Computed values

| formula | symmetry | method | result | experiment |
|---|---|---|---|---|
| zinc-blende CoO | F-43m | DFT-PBE | net magnetization 0.00 μB per atom | - |
| CeO7Pa2 | R-3m | r²SCAN+U | elastic shear modulus 70.5 GPa; E 190 GPa | - |
| BiSnBr2 | P-3m1 | hybrid DFT (HSE06) | theoretical band gap 0.36 eV | - |
| Ba2Zn3Si2O9 | R3 | DFT (r2SCAN) | D_calc 4.90 g/cm^3; energy relative to competing phases 100 meV/atom; E_coh 5.25 eV per atom | - |
| Be4F9K | P-6c2 | r²SCAN0 | formation energy per atom -3.51 eV per atom | - |
| EuF5Ga | P21 | the free ion's multiplets | effective magnetic moment of the free f ion at room temperature 7.9 μ_B | - |
| Ag2Br3 | P-1 | HSEsol | volume per atom 26.8 Å³ per atom | - |
| Na3RuH7 | Imm2 | DFT (r2SCAN) | volume per atom 10.1 Å³ per atom | Na3RuH7 (P42/mnm): volume = 11.13 Å³/atom (diffraction) |
| O4Rb4Sn | P-1 | DFT-PBE | volume per atom 23.7 Å³ per atom | volume = 22.45 Å³/atom (293 K, diffraction) |
| BaBr3Cs | Cmcm | DFT-PBE | theoretical Eg (direct) 4.46 eV | - |
| BaFe2O5Pb | C2 | DFT (r2SCAN) | formation energy per atom -1.88 eV per atom | - |
| BeO4S | Pc | DFT-PBE | D_calc 2.37 g/cm^3; energy relative to competing phases 4 meV/atom; E_coh 5.02 eV per atom | BeO4S (tetragonal, I-4): density = 2.443 g/cm³ |
| CrH2ORb | Ama2 | hybrid DFT (HSE06) | theoretical Eg (direct) 3.17 eV; D_calc 3.34 g/cm^3 | - |
| Ag3Cs2Rb | P-3m1 | hybrid DFT (HSE06) | theoretical Eg (direct) 1.36 eV | - |
| LuRhPdSn | F-43m | DFT (r2SCAN) | net magnetization 0.00 μB per atom | - |
| In3Ir | I4/mmm | DFT (r2SCAN) | volume per atom 23.3 Å³ per atom | - |